Simulation summary

Within DFT (PBEsol), fcc silver is found to have an elastic stiffness coefficient c44 of 53.24 GPa, a Poisson's ratio (Voigt–Reuss–Hill average) of 0.366, a speed of sound (longitudinal, polycrystalline) of 3.916 km s⁻¹, a transverse elastic wave velocity in the polycrystal of 1.800 km s⁻¹ and a θ_D from elastic constants of 236.6 K. In the lab, it shows a C44 of 46.1 GPa, a Poisson's ratio of 0.38 (fcc), a longitudinal speed of sound of 3704 m/s (293 K), a transverse speed of sound of 1.61 km/s (isotropic) and a Debye temperature of 225 K (bulk).
Within PET-OMat-S (machine-learned potential), IrNi2Ge4 in #166 is found to have an elastic stiffness coefficient c44 of 68.81 GPa, a Poisson's ratio (Voigt–Reuss–Hill average) of 0.327, a speed of sound (longitudinal, polycrystalline) of 4.658 km s⁻¹, a transverse elastic wave velocity in the polycrystal of 2.359 km s⁻¹ and a θ_D from elastic constants of 315.8 K.
Sc2GeS in P3m1 was studied in MACE-MPA-0 (machine-learned potential), where its elastic stiffness coefficient c44 equals 67.38 GPa, its Poisson's ratio (Voigt–Reuss–Hill average) equals 0.302, its speed of sound (longitudinal, polycrystalline) equals 5.513 km s⁻¹, its transverse elastic wave velocity in the polycrystal equals 2.935 km s⁻¹ and its θ_D from elastic constants equals 363.7 K.
Sc5SnTe4 in I4/m was studied in PET-OMat-S (machine-learned potential), where its elastic stiffness coefficient c44 equals 15.71 GPa, its Poisson's ratio (Voigt–Reuss–Hill average) equals 0.300, its speed of sound (longitudinal, polycrystalline) equals 4.184 km s⁻¹, its transverse elastic wave velocity in the polycrystal equals 2.236 km s⁻¹ and its θ_D from elastic constants equals 251.8 K.
Ir3Al3Si in #166 was studied in PET-OMat-S (machine-learned potential), where its elastic stiffness coefficient c44 equals 51.63 GPa, its Poisson's ratio (Voigt–Reuss–Hill average) equals 0.354, its speed of sound (longitudinal, polycrystalline) equals 4.965 km s⁻¹, its transverse elastic wave velocity in the polycrystal equals 2.358 km s⁻¹ and its θ_D from elastic constants equals 320.1 K.
Within SevenNet-l3i5 (machine-learned potential), TaCo4Al3 in #139 is found to have an elastic stiffness coefficient c44 of 93.12 GPa, a Poisson's ratio (Voigt–Reuss–Hill average) of 0.353, a speed of sound (longitudinal, polycrystalline) of 5.853 km s⁻¹, a transverse elastic wave velocity in the polycrystal of 2.788 km s⁻¹ and a θ_D from elastic constants of 402.3 K.
SrCoCu4 in #187 was studied in PET-OMat-S (machine-learned potential), where its elastic stiffness coefficient c44 equals 51.94 GPa, its Poisson's ratio (Voigt–Reuss–Hill average) equals 0.303, its speed of sound (longitudinal, polycrystalline) equals 4.561 km s⁻¹, its transverse elastic wave velocity in the polycrystal equals 2.424 km s⁻¹ and its θ_D from elastic constants equals 323.0 K.
Within SevenNet-0 (machine-learned potential), Zr3CO in #148 is found to have an elastic stiffness coefficient c44 of 42.09 GPa, a Poisson's ratio (Voigt–Reuss–Hill average) of 0.365, a speed of sound (longitudinal, polycrystalline) of 5.654 km s⁻¹, a transverse elastic wave velocity in the polycrystal of 2.608 km s⁻¹ and a θ_D from elastic constants of 353.7 K.
Within SevenNet-l3i5 (machine-learned potential), LaZrC2 in #166 is found to have an elastic stiffness coefficient c44 of 59.42 GPa, a Poisson's ratio (Voigt–Reuss–Hill average) of 0.314, a speed of sound (longitudinal, polycrystalline) of 6.186 km s⁻¹, a transverse elastic wave velocity in the polycrystal of 3.223 km s⁻¹ and a θ_D from elastic constants of 424.0 K.
Within PET-OMat-S (machine-learned potential), Co3Ni2Cu in #156 is found to have an elastic stiffness coefficient c44 of 65.13 GPa, a Poisson's ratio (Voigt–Reuss–Hill average) of 0.301, a speed of sound (longitudinal, polycrystalline) of 5.657 km s⁻¹, a transverse elastic wave velocity in the polycrystal of 3.019 km s⁻¹ and a θ_D from elastic constants of 452.0 K.
Within MACE-MPA-0 (machine-learned potential), Na2CoSnSe4 in #82 (remark: doubtful: it relaxed to a cell whose proportions differ from the given one's by over 8%) is found to have an elastic stiffness coefficient c44 of 11.42 GPa, a highest zone-center phonon frequency of the computed cell of 205.3 cm^-1, a Poisson's ratio (Voigt–Reuss–Hill average) of 0.381, a speed of sound (longitudinal, polycrystalline) of 2.878 km s⁻¹, a transverse elastic wave velocity in the polycrystal of 1.260 km s⁻¹ and a θ_D from elastic constants of 138.6 K.
Within PET-OMAD-S (machine-learned potential), B5AlN4P2 in #146 is found to have an elastic stiffness coefficient c44 of 104.7 GPa, a Poisson's ratio (Voigt–Reuss–Hill average) of 0.186, a speed of sound (longitudinal, polycrystalline) of 10.55 km s⁻¹, a transverse elastic wave velocity in the polycrystal of 6.552 km s⁻¹ and a θ_D from elastic constants of 1038 K.